DFT results

Crystal & Space group & System & lab value & Method & Remark & Result \\
\hline
Ge2 Ni4 Si2 Ti3 & C2/m & zinc substituting for nickel, 1 in 12 & - & r²SCAN & - & length of lattice vector a 7.369 Å; lattice parameter b 12.35 Å; unit-cell parameter c 3.738 Å; ⟨d⟩ from the doped site to its 10 NNs 2.563 Å; volume change per atom 1.094 % \\
Hg1 Si1 Te4 Tl2 & I-42m & - & a = 8.393, c = 7.04 Å (powder, X-ray diffraction), density 7.687 g/cm³ (tetragonal, X-ray density) & HSE & - & length of lattice vector a 8.561 Å; unit-cell parameter c 7.145 Å; ρ_calc 7.279 g/cm^3; nearest-neighbor distance averaged over all atoms 2.828 Å; Hg–neighbour distance averaged over the 4 closest atoms 2.869 Å \\
Ba2LaNbO6 & C2/m & Te substituting for Nb, 1 in 4 & - & r²SCAN & - & length of lattice vector a 10.56 Å; lattice parameter b 6.110 Å; unit-cell parameter c 6.187 Å; ⟨d⟩ from the doped site to its 6 NNs 2.063 Å; volume change per atom 0.846 % \\
Ba2 Mg1 O3 & C2/c & arsenic substituting for oxygen (site 1 of 4), 1 in 12 & - & r²SCAN & - & length of lattice vector a 6.126 Å; lattice parameter b 11.35 Å; unit-cell parameter c 13.37 Å; ⟨d⟩ from the doped site to its 2 NNs 2.518 Å; volume change per atom 9.146 % \\
Ir1 Si2 Ti1 Y2 & P-4m2 & - & - & r²SCAN & - & length of lattice vector a 3.991 Å; unit-cell parameter c 7.307 Å; ρ_calc 6.763 g/cm^3; nearest-neighbor distance averaged over all atoms 2.697 Å; Ti–neighbour distance averaged over the 8 closest atoms 2.694 Å \\
Nb2W2Mo & Fmm2 & - & - & r²SCAN & - & length of lattice vector a 3.198 Å; lattice parameter b 4.541 Å; unit-cell parameter c 22.85 Å; ρ_calc 13.00 g/cm^3; nearest-neighbor distance averaged over all atoms 2.738 Å; shortest interatomic contact 2.709 Å \\
HfNiAl5 & P4/mmm & Ti substituting for Hf, 1 in 4 & - & r²SCAN & - & length of lattice vector a 4.085 Å; unit-cell parameter c 6.605 Å; ⟨d⟩ from the doped site to its 12 NNs 2.837 Å; volume change per atom -1.049 % \\
CaWO4 & P2/c & - & - & r²SCAN & - & length of lattice vector a 5.162 Å; lattice parameter b 5.718 Å; unit-cell parameter c 5.187 Å \\
Ag4 La1 Li3 & C2/m & - & - & GGA-PBEsol & - & length of lattice vector a 7.809 Å; lattice parameter b 4.507 Å; unit-cell parameter c 9.028 Å; ρ_calc 6.452 g/cm^3; nearest-neighbor distance averaged over all atoms 2.698 Å; Ag–neighbour distance averaged over the 10 closest atoms 2.875 Å \\
Ag1 Au5 Sb1 & P4/mmm & - & - & r²SCAN & - & length of lattice vector a 4.097 Å; unit-cell parameter c 8.216 Å; ρ_calc 14.62 g/cm^3; nearest-neighbor distance averaged over all atoms 2.877 Å; Ag–neighbour distance averaged over the 12 closest atoms 2.921 Å \\
Mg4Ag3Sn & R-3m & - & - & r²SCAN & - & length of lattice vector a 4.749 Å; unit-cell parameter c 23.75 Å; ρ_calc 5.794 g/cm^3; nearest-neighbor distance averaged over all atoms 2.826 Å; shortest interatomic contact 2.792 Å \\
NbPt3Ni8 & P3m1 & - & - & r²SCAN & - & length of lattice vector a 4.707 Å; unit-cell parameter c 7.597 Å \\
B1 aluminum nitride & - & boron substituting for aluminum, 1 in 16 & - & r²SCAN & - & length of lattice vector a 4.041 Å; ⟨d⟩ from the doped site to its 6 NNs 1.916 Å; volume change per atom 0.544 % \\
Bi10 Se3 & R-3m & - & - & r2SCAN+D3(BJ) & - & length of lattice vector a 4.401 Å; unit-cell parameter c 76.18 Å \\
ordered PbSe0.4Te0.6 & C2/m & - & - & r²SCAN & - & length of lattice vector a 7.828 Å; lattice parameter b 4.518 Å; unit-cell parameter c 18.63 Å \\
stannite Cu2CdSiTe4 & I-42m & Ta substituting for Cd, 20% Ta & - & r²SCAN & - & length of lattice vector a 6.129 Å; unit-cell parameter c 11.89 Å; ⟨d⟩ from the doped site to its 4 NNs 2.699 Å; volume change per atom -0.267 % \\
PtB (platinum monoboride) & P-3m1 & - & PtB (hexagonal, P63/mmc): density 17.25 g/cm³ (theoretical density from lattice) & r²SCAN & - & length of lattice vector a 3.090 Å; unit-cell parameter c 5.620 Å; ρ_calc 14.72 g/cm^3; nearest-neighbor distance averaged over all atoms 2.080 Å; shortest interatomic contact 2.036 Å \\
chalcopyrite zinc tin antimonide & - & tantalum substituting for zinc, 1 in 8 & - & r²SCAN & - & length of lattice vector a 6.345 Å; unit-cell parameter c 12.72 Å; ⟨d⟩ from the doped site to its 4 NNs 2.702 Å; volume change per atom 1.445 % \\
Al1 Mo1 Ni2 & P4/mmm & titanium substituting for molybdenum, 1 in 8 & - & r²SCAN & - & length of lattice vector a 2.699 Å; unit-cell parameter c 6.751 Å; ⟨d⟩ from the doped site to its 12 NNs 2.685 Å; volume change per atom 0.120 % \\
NaCl-type manganese mononitride & - & tungsten substituting for manganese, 1 in 16 & - & r²SCAN & not the ground state & length of lattice vector a 4.224 Å; ⟨d⟩ from the doped site to its 6 NNs 2.117 Å; volume change per atom 1.979 % \\
Fe2 Ni5 & R-3m & gold substituting for nickel (next to 12 Ni), 5% Au & - & GGA-PBEsol & - & length of lattice vector a 2.482 Å; unit-cell parameter c 42.73 Å; ⟨d⟩ from the doped site to its 12 NNs 2.522 Å; volume change per atom 2.642 % \\
Al2 Ni1 Sr1 & R-3m & - & - & r²SCAN & - & length of lattice vector a 4.193 Å; unit-cell parameter c 17.29 Å \\
Ag5 Pd1 Sn2 & P3m1 & - & - & GGA-PBEsol & - & length of lattice vector a 3.064 Å; unit-cell parameter c 18.11 Å \\
Sr2Pd4CuSi3 & P-4m2 & Sb substituting for Si (4-fold site), 1 in 12 & - & r²SCAN & - & length of lattice vector a 4.339 Å; unit-cell parameter c 9.959 Å; ⟨d⟩ from the doped site to its 4 NNs 2.694 Å; volume change per atom 1.452 % \\